{"compound": "InTe", "space_group": "Fm-3m", "system": "-1% uniaxial strain along [001]", "method": "DFT (PBE)", "mean atomic volume [A^3/atom]": 30.9, "lab value": "unstrained InTe (Fm-3m): volume 29.22 Å³/atom (diffraction)"}
{"compound": "tetragonal CaMgHf2P4", "space_group": "P4/mmm, no. 123", "method": "PET-OMat-S (machine-learned potential)", "mean atomic volume [A^3/atom]": 19.4}
{"compound": "monoclinic GeSi2N4", "space_group": "Pm, no. 6", "system": "-3% biaxial strain in the (100) plane", "method": "PET-OMat-S (machine-learned potential)", "mean atomic volume [A^3/atom]": 10.9}
{"compound": "tetragonal InGa4Sb5", "space_group": "I-4m2, no. 119", "method": "LAK", "mean atomic volume [A^3/atom]": 32.1}
{"compound": "cubic CoNi3Cu8", "space_group": "Pm-3m, no. 221", "system": "-1.2% biaxial strain in the (110) plane", "method": "SevenNet-l3i5 (machine-learned potential)", "mean atomic volume [A^3/atom]": 13.6}
{"compound": "tetragonal CdSiBi2", "space_group": "P-4m2, no. 115", "method": "PET-MAD-S 1.6 (machine-learned potential)", "mean atomic volume [A^3/atom]": 28.7}
{"compound": "Zn2SeTe", "space_group": "P3m1", "system": "-0.5% biaxial strain in the (11-20) plane", "method": "DFT (PBEsol)", "mean atomic volume [A^3/atom]": 24.9}
{"compound": "orthorhombic ZrMoTe4", "space_group": "Pmn21, no. 31", "method": "PBE+D3(BJ)", "mean atomic volume [A^3/atom]": 25.9}